compound & space group & system & method & remark & result & measured \\
\hline
Hf5Ge3B & No. 193 & - & r²SCAN & - & net magnetic moment μ 0.00 μB per atom & - \\
Hf3P & No. 86 & spin-paired calculation & r²SCAN & - & density 12.47 g/cc; cohesive energy per atom 6.48 eV/atom; DOS at EF 0.537 per eV per atom & - \\
ZnZr4N3 & P63/mmc & (0001) surface & r²SCAN & - & E_surf 1.69 J/m² & - \\
Ba2NiRh & R3m & - & LDA & - & repulsive spin-fluctuation interaction strength μs 0.95 & - \\
Mo2SeS3 & P21/m & - & r2SCAN+rVV10 & - & density 5.41 g/cc; energy relative to competing phases 3 meV atom⁻¹; cohesive energy per atom 4.92 eV/atom & - \\
fcc Tb & - & - & r²SCAN & 4f levels left out & calculated bandgap 0.00 eV & Tb (phase not stated): band gap 0 eV (metallic, no gap) \\
polar orthorhombic HfO2 & No. 29 & Ag at an interstitial site & r2SCAN, against HSE06's band edges & - & defect donor level below the conduction band edge 1.76 eV; acceptor transition level relative to the valence band maximum 4.33 eV; depth of the defect's deepest level from the nearer band edge 1.76 eV & - \\
Magnéli phase V5O9 & - & - & r2SCAN+U+rVV10 & - & atomic volume 10.1 Å³/atom & volume 10.09 Å³/atom (diffraction) \\
InCdAg3 & No. 11 & (10-3) slab & r²SCAN & - & E_surf 0.65 J/m² & - \\
Ta5Te2 & No. 139 & - & r2SCAN+rVV10 & - & formation energy -0.22 eV/atom & - \\
Tl3TaSe4 & I-43m & - & r²SCAN & - & electron density-of-states effective mass 4.32 m0; hole density-of-states effective mass 4.07 m0; smallest splitting between the lowest and next conduction bands near the conduction band minimum 0.00 eV; effective electron mass mn* in the direction of lowest mass 1.00 m0; largest principal value of the conduction-band effective mass tensor 1.00 m0; energy of the lowest opposite-spin conduction state above the conduction band minimum 0.00 eV & - \\
h-BN & P63/mmc & Co on B's site & r2SCAN+rVV10, against HSE06's band edges & - & defect donor level below the conduction band edge 4.00 eV; acceptor transition level relative to the valence band maximum 3.00 eV; depth of the defect's deepest level from the nearer band edge 2.52 eV; defect emission peak energy 3.58 eV; classical capture barrier height in the configuration coordinate diagram 7.76 eV & - \\
diamond cubic Si & No. 227 & - & r2SCAN+rVV10 & - & density 2.32 g/cc; energy relative to competing phases 0 meV atom⁻¹; cohesive energy per atom 4.82 eV/atom & density 2.33 g/cm³ (cubic, 298 K), cohesive energy 4.63 eV per atom (experimental) \\
SrSn3 & R-3m & - & r²SCAN & - & density 6.21 g/cc; energy relative to competing phases 63 meV atom⁻¹; cohesive energy per atom 3.28 eV/atom; DOS at EF 0.41 per eV per atom & - \\
AlGaMgO4 & No. 91 & Mg vacancy defect & the study of a defect (r2SCAN, against HSE06's band edges, with one trapped carrier's self-interaction removed) & - & mid-gap defect formation energy in the most favourable chemical-potential limit 2.44 eV & - \\
InCu2Th2 & No. 127 & - & r²SCAN & - & atomic volume 22.7 Å³/atom & - \\
AlZn2CuSe4 & No. 82 & - & r²SCAN & - & net magnetic moment μ 0.00 μB per atom & - \\
Au5Cr3 & No. 65 & (110) slab & r2SCAN+rVV10 & - & work function Φ 4.73 eV & - \\
Co3HfSi2 & No. 12 & (100) slab & r²SCAN & on the second side of (100), O next to Hf, H to Co and Hf & r2SCAN E_act for H2O_ads dissociation 0.40 eV; r2SCAN transition-state energy for H2O dissociation -0.65 eV & - \\
ZnCeGe2 & No. 139 & - & r²SCAN & - & formation energy -0.54 eV/atom & - \\
InBe2CuS4 & No. 121 & (102) slab & r²SCAN & - & ionization potential 5.21 eV & - \\
MgZn3O4 & Pm-3m & - & r²SCAN & - & density 6.14 g/cc; energy relative to competing phases 74 meV atom⁻¹; cohesive energy per atom 4.08 eV/atom & - \\
AlZn2O2N & No. 36 & - & r2SCAN+rVV10 & - & density 5.04 g/cc; energy relative to competing phases 21 meV atom⁻¹; cohesive energy per atom 4.66 eV/atom & - \\
Ni2ZrSrAs2 & No. 194 & - & r²SCAN & - & formation energy -0.95 eV/atom & - \\